First-principles data

Calculations on Mn4FeSb5 in Cmcm with GGA-PBE yield a volume of 19.4 Å³ per atom.
Calculations on Na<sub>3</sub>Sb<sub>5</sub>O<sub>13</sub> in R3m with r²SCAN yield a volume of 13.1 Å³ per atom.
With r2SCAN+rVV10, we obtain for HgBaO<sub>2</sub> in P6<sub>3</sub>/mmc a volume of 23.4 Å³ per atom. As measured, HgBaO2 (P6322) has a volume of 20.59 Å³/atom (diffraction).
With r²SCAN, we obtain for SnAgSc in Pnma a volume of 21.4 Å³ per atom. Measurements on SnAgSc (P-62m) find a volume of 20.94 Å³/atom (293 K, diffraction).
With r²SCAN, we obtain for PbSr<sub>2</sub>F<sub>6</sub> in P-3m1 a volume of 16.6 Å³ per atom.
Calculations on C<sub>5</sub>N<sub>4</sub>Cl<sub>8</sub> in P-4 with r2SCAN+D4 yield a volume of 22.8 Å³ per atom.
With GGA-PBE, we obtain for Ba<sub>2</sub>CaB<sub>2</sub>O<sub>6</sub> in C2/m a volume of 14.2 Å³ per atom. Measurements on it find a volume of 13.76 Å³/atom (diffraction).
Calculations on MnCrO4 in P1 with r2SCAN+U yield a volume of 9.6 Å³ per atom. As measured, MnCrO4 (Cmcm) has a volume of 12.84 Å³/atom (298 K, diffraction).